Within PBEsol, orthorhombic Cu4Mn4PAs3 (space group Amm2) ((001) biaxial strain, ε∥ = +2%, ε⊥ = 0) (remark: not the ground state) is found to have a density of states within about 0.4 eV of the Fermi energy of 0.633 states/eV per atom, a near-EF spin polarization of -14.94 %, a max. atomic spin moment ms of 3.051 μ_B and an E(ε) − E(0) of 4.462 meV per atom. Within AM05, monoclinic ordered W0.875Mo0.125 (space group C2/m) ((001) in-plane biaxial strain of +1.2%) is found to have a density of states within about 0.2 eV of the Fermi energy of 0.487 states/eV per atom. WMoAl10 (space group P312) was studied in LDA (remark: doubtful: it includes the strain energy of another functional's geometry), where its ΔHf equals -0.19 eV atom⁻¹. Within PBE, orthorhombic Al2B2N3Sb (space group Amm2) is found to have a ΔHf of -0.20 eV atom⁻¹. Within MACE-MPA-0 (machine-learned potential), orthorhombic CoFe3B2 (space group Fmm2) is found to have a ΔHf of -0.30 eV atom⁻¹. rhombohedral CoAl4 (space group R-3m) was studied in PBE, where its orientationally averaged ρλ figure of merit equals 8.410 10⁻¹⁶ Ω m², its resistivity–mean free path product in the basal plane equals 9.134 10⁻¹⁶ Ω m² and its ρλ along the c-axis equals 7.260 10⁻¹⁶ Ω m². ScInGa2O6 (space group Cm) (+2% biaxial strain in the (001) plane) was studied in PBE, where its me* equals 0.30 m₀. wurtzite aluminum arsenide (space group P63mc) was studied in PET-OMAD-S (machine-learned potential), where its atomic volume equals 22.9 Å^3/atom. In the lab, AlAs (F-43m) shows a volume of 22.67 Å³/atom (diffraction).